rVV10 run on orthorhombic C14H8N2Se3 (Pca2_1) finished: atomic volume = 12 Å3/atom; vs experiment: volume 12.67 Å³/atom (296 K, diffraction)
DFT-r2SCAN run on monoclinic VFe5S8 (Pm) finished: atomic volume = 16 Å3/atom